DFT-r2SCAN gives Ba8Ge2P (C2/m) a volume of 42.1 Å^3/atom.
r2SCAN+U+rVV10 gives Tl2MnBrCl3 (Immm) a volume of 29.2 Å^3/atom.
DFT-r2SCAN gives ScTaCo2Sb2 (Pmn21) a volume of 17.8 Å^3/atom.
DFT-r2SCAN gives V2Os3Si2 (R3m) a volume of 14.2 Å^3/atom.
r2SCAN+rVV10 predicts that Sb2Se (P1) has a volume of 31.6 Å^3/atom.
DFT-r2SCAN gives Al3O4F (Cc) a volume of 8.9 Å^3/atom.
r2SCAN+U gives RbPb2MoF8 (P2/m) a volume of 16.9 Å^3/atom.
DFT-r2SCAN predicts that BaYF5 (P4/mmm) has a volume of 14.1 Å^3/atom.
r2SCAN+rVV10 predicts that SnAs2 (Pa-3) has a volume of 23.8 Å^3/atom.
Experimentally, CuCr2S4 (Fd-3m) has a volume of 16.91 Å³/atom (diffraction). DFT-r2SCAN gives CuCr2S4 (Pnma) a volume of 16.9 Å^3/atom.
r2SCAN+rVV10 predicts that La6Sb2TeSe3 (C2/m) has a volume of 31.2 Å^3/atom.
Experimentally, C5H8N4O4 (Cc) has a volume of 9.56 Å³/atom (293 K, diffraction). r2SCAN+rVV10 gives C5H8N4O4 (Cc) a volume of 8.9 Å^3/atom.
DFT-r2SCAN gives TmMoO4F (P21/c) a volume of 13.4 Å^3/atom.
DFT-r2SCAN gives TaNb2Ru (P4/mmm) a volume of 16.9 Å^3/atom.
Experiment gives Na5GeAs3 (P21/c) a volume of 23.53 Å³/atom (diffraction). DFT-r2SCAN predicts that Na5GeAs3 (P21/c) has a volume of 23.3 Å^3/atom.
r2SCAN+rVV10 gives NaIn(IO3)4 (P21/c) a volume of 14.8 Å^3/atom.
DFT-r2SCAN predicts that CaMgCu (P-62m) has a volume of 22.7 Å^3/atom.
DFT-r2SCAN predicts that Ca2Ir4AlGe3 (P-4m2) has a volume of 17.9 Å^3/atom.
In experiments on Mo (Im-3m), the volume is 15.57 Å³/atom (diffraction). DFT-r2SCAN gives Mo (Pm-3n) a volume of 15.9 Å^3/atom.
DFT-r2SCAN gives La2MnO2Se2 (Cmc21) a volume of 20.8 Å^3/atom.
r2SCAN+U+rVV10 gives Ca2MnBr6 (C2/m) a volume of 30.4 Å^3/atom.
In the lab, CsGaTe2 (C2/c) shows a volume of 38.40 Å³/atom (diffraction). r2SCAN+rVV10 gives CsGaTe2 (C2/c) a volume of 38.9 Å^3/atom.
r2SCAN+rVV10 predicts that Rb(NH3)2I (C2/c) has a volume of 15.1 Å^3/atom.
DFT-r2SCAN gives Na2ZnF5 (Immm) a volume of 13.0 Å^3/atom.